According to r2SCAN, neutral interstitial S (Sᵢ) in BS₅Y₆ (space group C2/m, monoclinic) (simulation box of 36 atoms) has a maximum host-atom displacement Δr_max of 0.794 Å.

According to PBEsol+DMFT, substitutional Fe on the Hg site (Fe_{Hg}) in montroydite (HgO) (1/16 substitution) has a largest persistent d-electron local moment in the paramagnet of 4.713 Bohr magnetons and a largest instantaneous d-shell magnetic moment of 4.742 Bohr magnetons.

According to r2SCAN, a MgS₃Sr₂(101̄0) slab (space group P3̄m1, trigonal) (14.0 Å thick film) has a CBM depth below vacuum of 2.5 eV.

At the MS-B86bl level, the (110) surface of AuNiSb (space group F-43m) (4.2 Å film) shows a mean density of states in a window of roughly ±0.2 eV centred on EF of 0.854 states/eV per atom.

According to PBEsol, AlPt₅ (space group P6̄2m, hexagonal) has a bulk modulus B0 of 258 GPa.

According to HSE06, a PSbSnZn(010) slab (space group Cc, monoclinic) (4.2 Å thick film) has an IP of 5.4 eV.

According to r2SCAN, the (110) surface of Co4Pt (space group I4/m) (8.0 Å film) has a total magnetic moment per atom of 1.6 μB/atom.

According to PBEsol, substitutional Mn on the Zn site (Mn_{Zn}) (site 1 of 2) in Mg₂O₅Zn₃ (space group Cm, monoclinic) (1/9 substitution) (remark: doubtful: it relaxed to a cell whose proportions differ from the given one's by over 8%) has a total magnetization of the cell of 5.001 Bohr magnetons and a largest single-site spin moment (m_max) of 4.269 Bohr magnetons.

At the SevenNet-l3i5+D3(BJ) (machine-learned potential) level, a CuS₂Y(112̄0) slab (space group P3m1, trigonal) (5.8 Å thick film) shows a surface energy γ of 1.0 J m⁻².

At the HSE06 level, an InN₃Sc₂(100) slab (space group P4/nmm, tetragonal) (9.6 Å thick film) shows a theoretical lowest direct band-gap energy E_dir of 0.850 eV.

According to r2SCAN, a MgNi₂Zr(010) slab (space group Amm2, orthorhombic) (5.0 Å thick film) has a mean density of states in a window of roughly ±0.2 eV centred on EF of 0.847 states/eV per atom.

At the HSE06 level, a neutral Ni-site vacancy (V_{Ni}) in BaCa₂LaNi (space group P4/mmm, tetragonal) (30-atom supercell, referenced to the pure elements) (remark: doubtful: it includes the strain energy of another functional's geometry) shows a formation energy E_f of 0.5 eV.

At the r2SCAN level, substitutional C on the N site (C_{N}) (next to 1 Hf and 5 Ti) in HfN₄Ti₅ (space group P1̄, triclinic) (1/12 substitution) shows a mean density of states in a window of roughly ±0.4 eV centred on EF of 0.510 states/eV per atom.

According to LDA, an In₃Ti(100) slab (space group I4/mmm, tetragonal) (8.3 Å thick film) has a WF of 4.5 eV.

According to HSE12, Sc2Mn2FeCo3C2 (space group Fmmm) has a theoretical bandgap of 0.0 eV.

At the PBEsol level, the (001) surface of FeRh2Al8 (space group Immm) (5.3 Å film) (remark: not the ground state) shows a WF of 4.4 eV.

At the PBEsol+DMFT level, neutral interstitial H (Hᵢ) in AlCuV (space group I4mm, tetragonal) (simulation box of 27 atoms) shows a largest persistent d-electron local moment in the paramagnet of 0.361 Bohr magnetons and a largest instantaneous d-shell magnetic moment of 1.941 Bohr magnetons.

According to r²SCAN+rVV10, a neutral Cr vacancy in Tl2Cr2PbO8 (space group R-3m) (26-atom cell, from the pure elements) has a formation energy E_f of 11.0 eV.

According to SCAN+rVV10, substitutional Zr on the Nb site (Zr_{Nb}) (site 3 of 5) in Nb₁₄SnV (space group P4/mmm, tetragonal) (1/28 substitution) has a mean density of states in a window of roughly ±0.4 eV centred on EF of 1.121 states/eV per atom.

At the HSE06 level, AgErTe₂ (space group P4̄2₁m, tetragonal) (remark: doubtful) shows a theoretical bandgap of 1.5 eV.

At the r²SCAN+rVV10 level, a Ge₂RhYZn(100) slab (space group I4̄m2, tetragonal) (8.0 Å thick film) shows a mean density of states in a window of roughly ±0.2 eV centred on EF of 0.441 states/eV per atom.

According to r²SCAN+rVV10, GeSe (space group P6₃/mmc, hexagonal) has an atomic volume of 22 Å³ per atom. Experiment gives GeSe (Pnma) a volume of 22.91 Å³/atom (diffraction).

At the r²SCAN+rVV10 level, Mn4GaAl5 (space group C2/m) shows a total magnetic moment per atom of 1.1 μB/atom.

At the PBEsol level, MoNb₂P₅Ta₂ (space group P6̄m2, hexagonal) shows a mean density of states in a window of roughly ±0.4 eV centred on EF of 0.301 states/eV per atom.